First-principles data

crystal; space group; method; volume [A^3/atom]; measured
Ag3TeF8; C222; r2SCAN; 19; -
K4Pu3ZrO12; Im-3m; r2SCAN; 15; -
TaNbCrRu; P4mm; r2SCAN; 15; -
RaGa2Te4; I422; r²SCAN+rVV10; 36; -
Ag6NbCl12; R-3; r²SCAN+rVV10; 23; -
NaErSi2O6; C2/c; r2SCAN; 12; -
Rh3Au2Bi8; Cmmm; r²SCAN+rVV10; 25; -
trinickel disulfide; P-42_1m; r2SCAN; 13; Ni3S2 (R32): volume 13.60 Å³/atom (diffraction)
V6C3N; R3; r2SCAN; 10; -
Na3Sc3PuS8; R-3m; r2SCAN; 22; -
C14H28N4O18S2V2; P-1; r²SCAN+rVV10; 9; -
Rb3Ce3CrSe8; R-3m; r²SCAN+rVV10; 32; -
ordered Ba0.5Sr2.5Mg2; P4/mmm; r2SCAN; 42; -
NpBr3Cl; Pmma; r²SCAN+rVV10; 33; -
CsCaTaS4; P2_1/m; r²SCAN+rVV10; 30; -
Bi5Se5S2; C2/m; r²SCAN+rVV10; 28; -
YRh4CuSn2; R-3m; r2SCAN; 16; -
RbCdAuSe2; Cmme; r²SCAN+rVV10; 29; -
LaMg2Al9; R-3m; r2SCAN; 19; -
LaYZnAl; F-43m; r2SCAN; 25; -
Rh6Ga5Si; Immm; r2SCAN; 13; -
C17H12N2O3; Cc; r²SCAN+rVV10; 9; -
TiTcRuSb; F-43m; r2SCAN; 15; -
LaRh2Sn; Pmmn; r2SCAN; 22; -
LaYO2(CN2); P3m1; r2SCAN; 15; -
NbFe6Al5; Immm; r2SCAN; 13; -
PtSnO4; P2/m; r2SCAN; 11; -
LaRu2SiAs; I4mm; r2SCAN; 18; -
BiGaV2O8; P-3m1; r2SCAN; 14; -
Ca3Au2Zn2As4; P-3m1; r2SCAN; 22; -
La5Au2Bi; I4/mcm; r2SCAN; 32; -
Zr6PdBi2; P-62m; r2SCAN; 23; -